Crystal, Space group, Case, Functional, Result, measured
zinc-blende GaAs, F-43m, at 1.5 GPa, HSE06@PBE, calculated minimum direct band gap 1.443 eV, "GaAs (sphalerite, F-43m) at ambient pressure: band gap = 1.42 eV (298 K)"
alpha-quartz SiO2, P3121, -, DFT (PBEsol), C33 88.57 GPa; C44 52.48 GPa; ν_H 0.037; longitudinal sound speed in the polycrystalline material 5.661 km/s; transverse wave speed c_T in a polycrystalline solid 3.925 km/s; Debye temperature from elastic constants 541.8 K, "C33 = 105.3 GPa (quartz, single crystal, 293 K), C44 = 57.94 GPa (quartz, single crystal, constant electric field), Poisson's ratio = 0.082 (trigonal, polycrystal, 293 K), longitudinal speed of sound = 5970 m/s (quartz, mean over crystal orientations), transverse speed of sound = 4.09 km/s (295 K, Voigt-Reuss-Hill average of measured elastic constants), Debye temperature = 560 K (quartz, single crystal, low-temperature limit)"